DFT results

When lithium hexafluoromanganate(IV) (P42/mnm, #136) (biaxially strained by -0.8% in the (001) plane) is calculated with RPBE (remark: doubtful), the mean electron mass is 3.45 electron masses.
We ran DFT-PBEsol on InGa4AlN6 (Cm, #8) ((010) plane strained biaxially by +2%, remaining dimensions unchanged) and found that its hole mass (harmonic mean over directions) is 0.412 m_e, its energy relative to the unstrained cell is 11.95 meV/atom and its mean in-plane stress, positive in tension is 7.957 GPa.
When Pb3HfZr2S9 (P3m1, #156) is calculated with DFT (LDA) (remark: doubtful: it includes the strain energy of another functional's geometry), the energy of formation is -1.24 eV per atom.
When CoNiCu2 (P4mm, #99) (biaxially strained by -2.4% in the (001) plane) is calculated with DFT (LDA), the volume is 10.3 Å³ per atom.
We ran DFT-PBE on beta-LiVAsO5 (ε_[100] = +1.5%, uniaxial) and found that its volume is 12.0 Å³ per atom. Experiment gives unstrained LiVAsO5 (Pnma) a volume of 11.39 Å³/atom (diffraction).
When In5SbSe2Te7 (P3m1) is calculated with r2SCAN+D3(BJ), the density of states within about 0.4 eV of the Fermi level is 0.261 states/eV per atom.
When a sheet of InGaSe2 is calculated with HSEsol (remark: doubtful), the electron affinity is 4.10 eV.
We ran DFT-PBE on β-quartz silicon dioxide (biaxially strained by -3% in the (10-10) plane) and found that its volume is 13.6 Å³ per atom. In the lab, unstrained SiO2 (P6222) shows a volume of 13.23 Å³/atom (diffraction).
We ran DFT-PBE on Ba3Ti2ZrO9 (Cmmm, #65) (biaxially strained by -2.4% in the (001) plane) (remark: doubtful) and found that its hole mass (harmonic mean over directions) is 1.242 m_e.
We ran RPBE on titanium (Fm-3m, #225) and found that its density of states within about 0.2 eV of the Fermi level is 1.773 states/eV per atom, its mean Fermi velocity is 3.236 10⁵ m/s, its shear modulus (Hill average) is 37.26 GPa, its Young's modulus (Hill average) is 99.55 GPa, its elastic constant C11 is 126.3 GPa and its elastic constant C12 is 88.63 GPa. In the lab, Ti (P63/mmc) shows a Young's modulus of 110 GPa (approximate). In the lab, Ti (α (hcp), P63/mmc) shows a shear modulus of 42 GPa (polycrystal, 298 K).
When beta-Zr2N2S (ε_[1-100] = -3%, uniaxial) is calculated with DFT (r2SCAN), the calculated smallest direct gap is 2.076 eV.
We ran DFT-PBE on CdZn2O3 (I-4m2, #119) and found that its calculated band gap is 0.15 eV.